SnGe2Se2Te [Immm]; GGA-PBE; ΔHf -0.21 eV per atom
Ru3LaSi2 [P6/mmm, no. 191]; GGA-PBEsol; mean density of states in a window of roughly ±0.2 eV centred on EF 0.879 states/eV per atom
ordered Hf0.2Zr0.8Se2 [R-3m, no. 166]; r²SCAN; mean density of states in a window of roughly ±0.4 eV centred on EF 0.249 states/eV per atom
CrNaK3Cl6 [R-3m, no. 166]; SCAN (remark: doubtful: it includes the strain energy of another functional's geometry); ΔHf -1.94 eV per atom
Sc3GaO6 [R-3]; RPBE (remark: doubtful: it includes the strain energy of another functional's geometry); energy relative to the ordered R3 structure -5.014 meV/atom
Hg3Ca3As2P [P-6, no. 174]; PBEsol+D3(BJ); mean density of states in a window of roughly ±0.2 eV centred on EF 0.396 states/eV per atom
3C-silicon carbide; PET-OMat-S (machine-learned potential); relative energy vs. the P3m1 polymorph -543.4 meV/atom
GaInSb2 [P3m1]; revPBE; lowest ω_opt(Γ) (< 0 if imaginary) 35.17 1/cm
InAgPI [R3m, no. 160]; PET-OMat-S (machine-learned potential); ΔHf -0.11 eV per atom
Al2SrB2Se7 [R32, no. 155]; r²SCAN; calculated energy gap 2.29 eV
ScLiS2 [R-3m, no. 166], -3% biaxial strain in the (0001) plane, other dimensions held; GGA-PBE; E_strain 17.73 meV/atom; mean in-plane stress σ∥ (positive = tensile) -5.582 GPa
FeMgO2 [Pmmm, no. 47], +0.5% biaxial strain in the (001) plane; MACE-MPA-0 (machine-learned potential) (remark: doubtful); E_strain 0.238 meV/atom; mean in-plane stress σ∥ (positive = tensile) 0.691 GPa
B4NPAs2 [Pmm2, no. 25], at 6 GPa; r2SCAN+D4; calculated energy gap 0.00 eV
CuGaS2 (copper gallium sulfide) [P3m1, no. 156], -1% biaxial strain in the (0001) plane; r²SCAN; calculated energy gap 0.00 eV [experimental value: unstrained CuGaS2 (I-42d): band gap = 2.4 eV]
LaAlH6 [R-3m], -0.5% biaxial strain in the (0001) plane; GGA-PBEsol; E_strain 0.323 meV/atom; mean in-plane stress σ∥ (positive = tensile) -0.864 GPa
SnHfS2Se2 [P3m1, no. 156]; PBE+D3(BJ); electron effective mass m* 0.39 m_0
ordered Sn0.5Ge0.5O2 [P-3m1, no. 164]; MACE-MPA-0 (machine-learned potential) (remark: doubtful: it includes the strain energy of another functional's geometry); ΔHf -1.56 eV per atom
Al6PAs5 [P3m1, no. 156]; SevenNet-l3i5 (machine-learned potential); bulk modulus K 68 GPa
AuNa5Sb2 [R-3m, no. 166]; GGA-PBE; electron effective mass m* 0.39 m_0
Zn3CdMg2O6 [P3m1, no. 156], +2.4% biaxial strain in the (11-20) plane; HSE03; calculated energy gap 2.48 eV
Sn2MnBa [I4/mmm, no. 139]; GGA-PBEsol; mean density of states in a window of roughly ±0.2 eV centred on EF 0.844 states/eV per atom; largest local spin magnetic moment μ_spin 3.334 Bohr magnetons
hexagonal gallium nitride, +0.8% biaxial strain in the (11-20) plane; GFN1-xTB (tight binding); atomic volume 13.1 A^3/atom [experimental value: unstrained GaN (P63mc): volume = 11.52 Å³/atom (diffraction)]
Au3Sn [Pm-3m]; PET-OMat-S (machine-learned potential); atomic volume 19.8 A^3/atom
AlNiFeRu [F-43m, no. 216]; GGA-PBE; atomic volume 12.7 A^3/atom